Computed values

copper metavanadate (CuV$_2$O$_6$) (P$\bar{1}$, triclinic), uniaxial [001] strain of +2%, laterally clamped by DFT (PBEsol) -> largest spin moment on one atom 0.567 μB, energy relative to the unstrained cell 1.749 meV/atom, uniaxial stress, positive in tension 2.233 GPa [lab value: CuV2O6 (P-1): ordered moment 0.72 μB (for Cu, assuming one of two possible magnetic structures, extrapolated to 0 K, by neutron diffraction, on a powder)]
Mn3AlTe6 (Pm), at 1.5 GPa by DFT (PBEsol) -> largest spin moment on one atom 3.379 μB
PrAuO3 (R-3c), on the lattice of PrCuO3 by HSE06 hybrid DFT -> largest spin moment on one atom 1.888 μB
Co$_2$O$_6$PdRh (R3, rhombohedral), R3 configuration, 50% heteroatomic pairs by DFT (PBEsol) -> largest spin moment on one atom 0.528 μB, energy relative to the R3 order with 100% unlike pairs -0.787 meV/atom
Ba6Ni5O15 (R32) by SCAN+rVV10 -> largest spin moment on one atom 1.647 μB
InMg$_2$MoO$_6$ (R3, rhombohedral), +2% equibiaxial strain in (0001), other strain components zero by MS1 -> largest spin moment on one atom 0.857 μB, energy relative to the unstrained cell 9.868 meV/atom, mean in-plane stress, positive in tension 7.354 GPa
BaCl$_6$Co$_2$ (P$\bar{3}$1m, trigonal) by WC -> largest spin moment on one atom 2.456 μB
C$_{10}$H$_{22}$MnN$_4$O$_{16}$P$_4$ (P$\bar{1}$, triclinic), at 2.5 gigapascals by r2SCAN+rVV10+SOC -> largest spin moment on one atom 4.567 μB, largest orbital moment on one atom, in size 0.001 μB
As$_4$Nb$_3$Te$_4$V (C2, monoclinic), at 2 gigapascals by HSE06 hybrid DFT -> largest spin moment on one atom 2.220 μB
Pd6MnNiS8 (P2/m), +0.5% uniaxial strain along [100] by HSE06 hybrid DFT -> largest spin moment on one atom 4.322 μB
Ag$_2$CoS$_4$Sn (I$\bar{4}$, tetragonal) by optB88-vdW -> largest spin moment on one atom 1.916 μB
O$_4$TiV (I$\bar{4}$m2, tetragonal), +1.5% isotropic strain within the (001) plane by HSE06 hybrid DFT -> largest spin moment on one atom 1.103 μB
CdF$_6$MnPb (P312, trigonal), at the lattice parameters of PbMnZnF$_6$ by HSE06 hybrid DFT -> largest spin moment on one atom 4.622 μB
silver hexachlororhenate (Ag$_2$ReCl$_6$) (Fm$\bar{3}$m, cubic) by PBEsol+SOC -> largest spin moment on one atom 2.112 μB, largest orbital moment on one atom, in size 0.071 μB
C$_4$H$_{12}$CuN$_2$O$_4$ (P2$_1$/c, monoclinic) by r2SCAN meta-GGA -> largest spin moment on one atom 0.621 μB
orthorhombic copper germanate, [001], [100] shear strain component = +3% by r2SCAN+D3(BJ) -> largest spin moment on one atom 0.691 μB, energy relative to the unstrained cell 0.879 meV/atom, shear stress 0.869 GPa
As$_3$Gd$_2$Hg$_2$Pt$_4$ (I4$_1$/amd, tetragonal) by PBE+U -> largest spin moment on one atom 6.900 μB
Br$_6$MnSr$_2$ (R$\bar{3}$, rhombohedral), at the lattice parameters of Ca$_2$MnBr$_6$ by HSE06 hybrid DFT -> largest spin moment on one atom 4.547 μB
Mg$_2$MnN$_4$P (Fmm2, orthorhombic) by HISS -> largest spin moment on one atom 3.627 μB
C7H7Cl2CuN7 (P-1), at 3 GPa by r2SCAN meta-GGA -> largest spin moment on one atom 0.581 μB
FeSe$_6$Zr$_3$ (R$\bar{3}$, rhombohedral) by HSE06 hybrid DFT -> largest spin moment on one atom 3.524 μB
NbCoNiAl (F-43m) by WC (remark: doubtful) -> largest spin moment on one atom 0.408 μB
Mg$_2$MnO$_6$W (P2$_1$/c, monoclinic), spins antiparallel between neighbouring (001) planes by PBEsol+U -> largest spin moment on one atom 4.565 μB
lithium hexafluoromolybdate(IV) (Li$_2$MoF$_6$) (P312, trigonal), -1.5% isotropic strain within the (0001) plane by r2SCAN meta-GGA -> largest spin moment on one atom 1.704 μB, energy relative to the unstrained cell -13.96 meV/atom, mean in-plane stress, positive in tension -1.257 GPa
AsBrCl$_2$Mn$_3$ (Pm, monoclinic), at the lattice parameters of Cd$_3$AsCl$_2$Br by HSE06 hybrid DFT -> largest spin moment on one atom 4.588 μB
UMo6S8 (R-3), +3% biaxial strain in the (10-10) plane, other dimensions held by PBEsol+D3(BJ)-ATM (remark: doubtful: the result may have an error that comes from the set-up or the analysis) -> largest spin moment on one atom 2.152 μB
C$_{14}$H$_{24}$CoN$_2$O$_{15}$As$_4$ (C2/c, monoclinic), at the lattice parameters of C$_{14}$H$_{24}$CoN$_2$O$_{15}$P$_4$ by rVV10 -> largest spin moment on one atom 2.533 μB
Ce$_2$In$_8$Pd (P4/mmm, tetragonal), -1.5% uniaxial strain parallel to [100] by DFT (PBEsol) -> largest spin moment on one atom 0.494 μB, energy relative to the unstrained cell 1.908 meV/atom, uniaxial stress, positive in tension -1.589 GPa
thallium cobalt trichloride (TlCoCl$_3$) (P6$_3$/mmc, hexagonal), AFM ↑↓↑↓ by HSE06 hybrid DFT -> largest spin moment on one atom 2.618 μB
HoCsSe2 (R-3m) by DFT (PBEsol) -> largest spin moment on one atom 3.787 μB
AgNi$_3$ (Pm$\bar{3}$m, cubic) by DFT (PBEsol) -> largest spin moment on one atom 0.508 μB, Poisson's ratio (Hill average) 0.316, longitudinal speed of sound in a polycrystal 5.459 km/s, transverse speed of sound in a polycrystal 2.831 km/s, elastic Debye temperature 412.9 K
uranium nitride chloride (UNCl) (P4/nmm, tetragonal), +3% uniaxial strain parallel to [001] by HSE06 hybrid DFT -> largest spin moment on one atom 1.572 μB